Computed values

Calculations on MgCu3O4 [P3m1] with MACE-MPA-0 (machine-learned potential) yield a volume of 11.8 Å³/atom. Calculations on Al₃PAs₂ [Imm2] with GFN1-xTB (tight binding) yield a volume of 21.5 Å³/atom. With SevenNet-0 (machine-learned potential), we obtain for simple cubic elemental antimony a volume of 30.0 Å³/atom. Experimentally, Sb (Pm-3m) has a volume of 31.55 Å³/atom (diffraction). Calculations on Al₅InSb₆ [P31m] ((0001)-plane biaxial strain: +2%) with DFT (LDA) yield a volume of 30.4 Å³/atom. With SevenNet-l3i5 (machine-learned potential), we obtain for In₄NAs₃ [Cmmm] a volume of 20.9 Å³/atom. With rigid-ion Morse (force field), we obtain for titanium orthosilicate [P3̄m1] (under an applied pressure of 8 GPa) a volume of 18.7 Å³/atom. With PET-OMAD-S (machine-learned potential), we obtain for AlBNP [Cm] (ε_[001] = +1%, uniaxial) a volume of 11.8 Å³/atom. Calculations on Ti₂VC₃ [Immm] ((100)-plane biaxial strain: +1%) with DFT (PBEsol) yield a volume of 9.6 Å³/atom. With rev-vdW-DF2, we obtain for cubic CaMoO₃ (under an applied pressure of 2 GPa) a volume of 12.2 Å³/atom. In experiments on CaMoO3 (Pnma) at ambient pressure, the volume is 11.84 Å³/atom (diffraction). Calculations on wurtzite ZnS [P63mc] (+2% biaxial strain in the (0001) plane) with DFT (r2SCAN) yield a volume of 20.1 Å³/atom. Experimentally, unstrained ZnS (P63mc) has a volume of 19.81 Å³/atom (diffraction). Calculations on HfTi₅C₃N₃ [Pm] with PET-OMat-S (machine-learned potential) yield a volume of 10.3 Å³/atom. Calculations on ScAlN₂ [I4₁/amd] with DFT (LDA) yield a volume of 9.7 Å³/atom.